DFT results

[DFT-r2SCAN] MoB4 (molybdenum tetraboride) (#194): crystal density = 5.62 g/cm^3, energy above the lowest-energy combination of other phases = 7 meV per atom, atomisation energy per atom = 6.34 eV per atom, DOS at the Fermi level = 0.11 per eV per atom; vs measured: density = 6.176 g/cm³
[DFT-r2SCAN] α-nickel(II) sulfide: maximum local moment m_max = 1.21 Bohr magnetons, saturation magnetization = 0.00 T, min(E_non-FM) − E_FM = -271 meV per magnetic atom; vs measured: ordered moment = 1.7 μB (nickel arsenide structure, for Ni, low-temperature antiferromagnetic phase)
[DFT-r2SCAN] Mn3FeB2 (#42), (011) facet: surface energy σ = 2.36 J m⁻²
[DFT-r2SCAN] Ti2FeCoSi (#12): atomic volume = 13.0 A^3/atom
[r²SCAN+rVV10] V3Se5 (#194) (remark: the magnetic order is undecided): maximum local moment m_max = 1.84 Bohr magnetons, saturation magnetization = 0.36 T, magnitude of the spin polarisation of the Fermi-level density of states = 100 %, min(E_non-FM) − E_FM = 2 meV per magnetic atom
[DFT-r2SCAN] Sr2FeAuS4 (#36): maximum local moment m_max = 3.59 Bohr magnetons, saturation magnetization = 0.00 T, min(E_non-FM) − E_FM = -197 meV per magnetic atom
[r²SCAN+U] ZnSc2CrO6 (#14): ΔE_f = -2.91 eV per atom
[DFT-r2SCAN] YNb3C3 (#123): total magnetic moment per atom = 0.00 μB/atom
[r²SCAN+rVV10] Zn3O2(CO3) (#5): crystal density = 4.16 g/cm^3, energy above the lowest-energy combination of other phases = 204 meV per atom, atomisation energy per atom = 4.44 eV per atom
[DFT-r2SCAN] MgTa2Mn (#129) (remark: the magnetic order is undecided): maximum local moment m_max = 3.29 Bohr magnetons, magnitude of the spin polarisation of the Fermi-level density of states = 0.00 %, min(E_non-FM) − E_FM = -1 meV per magnetic atom
[r²SCAN+rVV10] Y4As2Se3 (#12): total magnetic moment per atom = 0.00 μB/atom
[DFT-r2SCAN] Cu4Ti3O8 (#10), (12-1) facet: surface energy σ = 0.64 J m⁻²
[PET-MAD, harmonic, on a structure that the potential relaxed and DFT didn't] GeSb2Se6 (Cm): minimum optical mode frequency at Γ from a machine-learning force field (MLFF, imaginary modes negative) = -38 cm^-1, MLIP highest zone-center phonon frequency without the non-analytical correction = 281 cm^-1, MLIP-predicted frequency of the softest cell-doubling mode (negative for an unstable mode) = -38 cm^-1, frequency of the most unstable phonon mode with a machine-learned interatomic potential (negative, or 0 if all modes are stable) = -38 cm^-1, highest phonon frequency from a machine-learned interatomic potential = 283 cm^-1
[DFT-r2SCAN] Mn2SiO4 (manganese orthosilicate) (#62): maximum local moment m_max = 4.21 Bohr magnetons, saturation magnetization = 0.00 T, min(E_non-FM) − E_FM = -38 meV per magnetic atom; vs measured: ordered moment = 5 μB (orthorhombic, for Mn, 4.2 K)
[diffusion Monte Carlo on cohesion (with LDA's fixed nodes, against r²SCAN)] graphane (CH) (#164): change in cohesive energy on going from DFT to diffusion QMC = 0.06 eV per atom
[DFT-r2SCAN] Mg2NiRh5B2 (#127), (210) facet: surface energy σ = 2.08 J m⁻²
[DFT-r2SCAN] LiCo2MoN4 (#121), (102) facet: surface energy σ = 1.42 J m⁻²
[DFT-r2SCAN] VPO5 (vanadyl phosphate) (#11): total magnetic moment per atom = 0.00 μB/atom
[DFT-r2SCAN] CrRu (#51): atomic volume = 13.2 A^3/atom
[DFT-r2SCAN] HfO2 (hafnium oxide) (#62): atomic volume = 14.1 A^3/atom; vs measured: HfO2 (P21/c): volume = 11.53 Å³/atom (diffraction)
[r²SCAN+rVV10] BaSO4 (P4/nmm): calculated bandgap = 5.33 eV
[DFT-r2SCAN] Cs2AgErBr6 (#225) (remark: 4f moments left out): total magnetic moment per atom = 0.00 μB/atom
[r²SCAN+rVV10] La2Zn3P4 (#31): total magnetic moment per atom = 0.00 μB/atom
[DFT-r2SCAN] ordered Sc0.75Al0.25N (#166): ΔE_f = -1.93 eV per atom